SnSi2 (I4/mmm) was studied in DFT-PBEsol, where its volumetric mass density equals 5.132 g/cm³, its mean NN distance equals 2.666 Å, its a equals 3.334 Å, its c-axis length equals 10.18 Å and its minimum nearest-neighbour distance for Sn equals 2.977 Å.
α-VSr2O4 was studied in DFT-r2SCAN, where its net magnetization equals 0.14 Bohr magnetons per atom.
Co2MoB4 (Immm) was studied in AM05, where its mean atomic volume equals 8.0 Å^3/atom. Measurements on Co2MoB4 (Immm) find a volume of 8.34 Å³/atom (diffraction).
Within DFT-PBEsol, NiCoRuGe6 (Imm2) is found to have a volumetric mass density of 7.827 g/cm³, a mean NN distance of 2.437 Å, an a of 4.006 Å, a b-axis length of 5.723 Å, a c-axis length of 12.11 Å and an average Ge-site bond length (first coordination sphere) of 2.686 Å.
alpha-CsCl (Pm-3m) (+0.5% biaxial strain in the (001) plane) was studied in PET-OMat-S (machine-learned potential), where its mean atomic volume equals 37.6 Å^3/atom. Measurements on unstrained CsCl (Pm-3m) find a volume of 35.04 Å³/atom (diffraction).
Within r2SCAN+rVV10, MgPbCs2Br6 (Pmm2) is found to have a calculated E_g of 2.34 eV.
Within DFT-PBEsol, Al2Ga3ScP6 (P3m1) is found to have a directionally averaged hole effective mass (harmonic mean) of 0.396 m₀.
SnGeInSb3Te8 (Pm) was studied in DFT-PBE, where its mean atomic volume equals 31.3 Å^3/atom.
Within PET-MAD-S 1.6 (machine-learned potential), Zn3MgS4 (Amm2) is found to have a formation enthalpy of -1.17 eV atom⁻¹.
Within PBE0, TiHfSr3O7 (I4mm) (+2.4% (001) biaxial strain) is found to have a calculated E_g^dir of 4.349 eV.
SnSiO4 (P2) (uniaxially strained by -4.5% along [010]) was studied in DFT-PBEsol, where its mean atomic volume equals 13.5 Å^3/atom.
LiPbN (P42/mmc) was studied in DFT-PBE (remark: without LO-TO splitting), where its maximum zone-center phonon frequency (no LO-TO splitting) equals 716 cm^-1.